RbNiO$_{2}$ (space group C2/m, no. 12) by r2SCAN+U → volume 19 Å³/atom
Pt2TeSe2 (space group R-3m) by vdW-DF3-opt2 → volume 21 Å³/atom
Sr$_{2}$YSb$_{3}$Te$_{8}$ (space group C2/m, no. 12) by r2SCAN+rVV10 → volume 37 Å³/atom
Pt$_{2}$CuAl$_{6}$ (space group P$\bar{3}$m1, no. 164) by r2SCAN → volume 17 Å³/atom
La$_{7}$Ti$_{8}$O$_{24}$ (space group R32, no. 155) by r2SCAN → volume 12 Å³/atom
CsBaP (space group Pnma) by r2SCAN+rVV10 → volume 38 Å³/atom
OsGaAl (space group P3$_{1}$12, no. 151) by HSEsol → volume 14 Å³/atom
SbOCl (space group P2$_{1}$/c, no. 14) by r2SCAN+rVV10 → volume 20 Å³/atom
CdSb$_{2}$I$_{2}$ (space group R$\bar{3}$m, no. 166) by r2SCAN+D4 → volume 37 Å³/atom
Dy$_{4}$ScS$_{7}$ (space group C2/m, no. 12) by r2SCAN+rVV10 → volume 22 Å³/atom
SrIn$_{2}$P$_{2}$ (space group P6$_{3}$/mmc, no. 194) by r2SCAN → volume 26 Å³/atom [observed: volume = 25.86 Å³/atom (90 K, diffraction)]
GeSi8As7 (space group P2/m) by r2SCAN → volume 24 Å³/atom
SrFe$_{2}$O$_{4}$ (space group P2$_{1}$, no. 4) by r2SCAN+U → volume 15 Å³/atom [observed: SrFe2O4 (P21/c): volume = 14.32 Å³/atom (diffraction)]
TlCuSb2Te4 (space group R3m) by r2SCANh → volume 31 Å³/atom
HgCdBr$_{4}$ (space group R$\bar{3}$m, no. 166) by r2SCAN+rVV10 → volume 29 Å³/atom
Ca$_{3}$Cr$_{2}$O$_{8}$ (space group C2/c, no. 15) by HSE06 → volume 13 Å³/atom
Ti$_{3}$O$_{4}$ (space group Cmc2$_{1}$, no. 36) by r2SCAN+U → volume 10 Å³/atom
Sc$_{4}$GeS$_{3}$ (space group P4/mmm, no. 123) by r2SCAN → volume 19 Å³/atom
Al$_{2}$O$_{3}$ (space group Cm, no. 8) by r2SCAN → volume 10 Å³/atom [observed: Al2O3 (R-3c): volume = 8.48 Å³/atom (diffraction)]
Cu3Si (space group Pm-3m) by PBEsol → volume 12 Å³/atom
BaNiC$_{2}$ (space group P4$_{1}$, no. 76) by r2SCAN+rVV10 → volume 15 Å³/atom
Nb$_{4}$As$_{3}$N (space group P6$_{3}$/mmc, no. 194) by r2SCAN → volume 16 Å³/atom
Rb3LiF4 (space group R-3c) by r2SCAN → volume 19 Å³/atom
WTc$_{4}$Si$_{3}$ (space group I4/mcm, no. 140) by r2SCAN → volume 14 Å³/atom
RbBaBi (space group P$\bar{6}$2m, no. 189) by r2SCAN → volume 47 Å³/atom
Sr3SnS4 (space group R3m) by r2SCAN → volume 27 Å³/atom
MoO$_{3}$ (space group Pmc2$_{1}$, no. 26) by r2SCAN+U → volume 14 Å³/atom [observed: MoO3 (Pnma): volume = 12.68 Å³/atom (293 K, diffraction)]
K$_{7}$Ba$_{5}$Cu$_{7}$O$_{12}$ (space group Cm, no. 8) by r2SCAN+U → volume 20 Å³/atom
GeSb$_{4}$Se$_{4}$ (space group P$\bar{3}$m1, no. 164) by r2SCAN+rVV10 → volume 27 Å³/atom
NiPd$_{4}$O$_{5}$ (space group P4$_{2}$/m, no. 84) by r2SCAN+U → volume 12 Å³/atom
GeSe$_{2}$S$_{8}$O$_{18}$F$_{6}$ (space group P$\bar{1}$, no. 2) by r2SCAN+D4 → volume 16 Å³/atom
HfZrCu$_{2}$ (space group Cm, no. 8) by r2SCAN → volume 17 Å³/atom